At the WC level, monoclinic Ca₂ScAgS₄ in P2/m (remark: doubtful: it includes the strain energy of another functional's geometry) shows an enthalpy of formation of -1.76 eV atom⁻¹.
According to PET-OMAD-S (machine-learned potential), monoclinic Sc₂PdSi₂ in C2/m has a mean atomic volume of 16.9 Å3/atom.
At the r2SCAN+SOC level, MoAu4 in C2/m (+2% biaxial strain in the (010) plane) shows a net magnetization of 0.00 μB/atom.
According to r2SCAN+D3(BJ), hexagonal lutetium(III) iodide (LuI₃) in P6₃/m (under +3.6% shear between [0001] and [112̄0]) (remark: doubtful: the differences between the cells may be largely numerical noise or rounding) has a CBM effective mass of 0.78 m_0.
According to DFT (PBEsol), trigonal SnMo₃S₂Se₄Te₂ in P3m1 has an average DOS within approximately ±0.4 eV of the Fermi level of 0.206 states/eV per atom.
At the DFT (PBEsol) level, a sheet of MgC12 shows an enthalpy of formation of 0.11 eV atom⁻¹.
According to hybrid DFT (HSE06), RbCrVCl6 in P-31c (+1% biaxial strain in the (0001) plane) has an a-axis length of 6.381 Å, a c-axis lattice parameter of 14.73 Å, a density ρ of 2.564 g/cm³, an average nearest-neighbor distance ⟨dNN⟩ of 2.486 Å, a shortest center-to-vertex distance in the Cl coordination polyhedron of 2.366 Å and a largest Cl–ligand distance in the first coordination shell of 2.500 Å.
At the vdW-DF-C09 level, tetragonal CaCu₂O₂ in I4₁/amd shows a mean atomic volume of 12.8 Å3/atom.
According to DFT (LDA), Cd2NiO3 in P-3m1 (remark: doubtful: it includes the strain energy of another functional's geometry) has an enthalpy of formation of -1.00 eV atom⁻¹.
According to SCAN+rVV10, L10 VRh (under +1.12% shear between [110] and [001]) has an average DOS within approximately ±0.2 eV of the Fermi level of 1.010 states/eV per atom, an avg. Fermi velocity vF of 4.562 10⁵ m/s, a strain energy of 0.548 meV per atom and a shear stress component of 1.220 GPa.
At the DFT (PBEsol) level, In5PSb4 in Cmmm (at 1 GPa) shows a mean atomic volume of 25.2 Å3/atom.
According to r2SCAN+SOC, tetragonal MgPt₅Pd₂ in I4/mmm has an average DOS within approximately ±0.2 eV of the Fermi level of 0.967 states/eV per atom.
At the HSE12s level, Hf2Pt2S3Se5 in P3m1 (at 8 GPa) shows a calculated bandgap energy of 0.00 eV.
At the BLYP level, tetragonal LaAu₄Zn₃ in P4/mmm shows an average DOS within approximately ±0.2 eV of the Fermi level of 0.444 states/eV per atom.
At the MS2 level, trigonal SrMg₂Te₃ in P3̄m1 (remark: doubtful: it includes the strain energy of another functional's geometry) shows an enthalpy of formation of -1.17 eV atom⁻¹.
At the DFT (r2SCAN) level, rhombohedral Zn₃InFeO₆ in R3m (remark: doubtful) shows an enthalpy of formation of -1.68 eV atom⁻¹.
According to HSE06+D3, monoclinic Hf₂Zr₂Se₇Te in Pm (uniaxial [100] strain of -1.5%) has a mean atomic volume of 26.2 Å3/atom.
According to DFT (r2SCAN), tetragonal In₂BP₂As in I4̄m2 has a calculated bandgap energy of 0.24 eV.
At the r2SCAN+D3(BJ) level, triclinic C₆H₂B₂Cl₂O₄ in P1̄ (P = 6 GPa) shows a CBM effective mass of 1.19 m_0.
At the DFT (PBEsol) level, Ti3TaRu3Co in P4mm shows a wavenumber of the lowest-lying optical phonon at the Brillouin zone centre (negative if imaginary) of 72.78 cm^-1.
At the LAK level, orthorhombic tin(II) sulfide in Pnma (+1.6% biaxial strain parallel to (001)) shows a reciprocal of the direction-averaged inverse hole effective mass of 0.529 m_0. In the lab, unstrained SnS (orthorhombic, Pnma) shows a hole mass of 0.95 m_e (density-of-states).
At the MACE-MPA-0 (machine-learned potential) level, hexagonal NbNi₆Ge₆ in P6/mmm shows an enthalpy of formation of -0.29 eV atom⁻¹.
According to PET-MAD-S 1.6 (machine-learned potential), orthorhombic Cs₂Na₂HfS₄ in C222 has an enthalpy of formation of -1.58 eV atom⁻¹.
At the r2SCAN+D3(BJ) level, Lu2Se3 in R-3m (on the lattice of Lu2S3) shows an average nearest-neighbor distance ⟨dNN⟩ of 2.688 Å and a Se-site bond distance averaged over the first neighbor shell of 2.759 Å.
At the SevenNet-0 (machine-learned potential) level, trigonal CuGeF₆ in P3 shows a bulk modulus of 28 GPa.
According to DFT (PBEsol), tetragonal ZrNi₈ in I4/mmm (without spin polarization) has an average DOS within approximately ±0.4 eV of the Fermi level of 1.616 states/eV per atom and a total energy minus that of the run with ferromagnetic starting moments of 3.40 meV per Ni atom.
At the PBEsol+DMFT level, monoclinic Ni₂Ti₃O₈ in C2/m shows a highest long-lived on-site d-electron moment in the paramagnetic (PM) phase of 1.863 μB and a max. d-shell μ_inst of 1.905 μB.
According to PBEsol+D3(BJ), hexagonal indium zinc sulfide in P6₃mc has a calculated lowest direct band-gap energy E_dir of 0.185 eV. As measured, it has a band gap of 2.4 eV (hexagonal, powder, UV-vis diffuse reflectance).
According to vdW-DF3-opt2, orthorhombic Ag₂SnPbTe₄ in Fmm2 (remark: doubtful: it includes the strain energy of another functional's geometry) has an enthalpy of formation of -0.08 eV atom⁻¹.
At the hybrid DFT (HSE06) level, monoclinic Bi₃AsS₃Te₃ in Pm shows a calculated bandgap energy of 0.70 eV.
According to MACE-MPA-0 (machine-learned potential), orthorhombic MgZr₇ in Immm has an enthalpy of formation of 0.03 eV atom⁻¹.
According to hybrid DFT (HSE06), trigonal HfZr₂SiC₄ in P3m1 (P = 5 GPa) has an a-axis length of 3.417 Å, a c-axis lattice parameter of 11.30 Å, a density ρ of 6.353 g/cm³, an average nearest-neighbor distance ⟨dNN⟩ of 2.050 Å, a shortest center-to-vertex distance in the Hf coordination polyhedron of 2.109 Å and a largest Hf–ligand distance in the first coordination shell of 2.179 Å.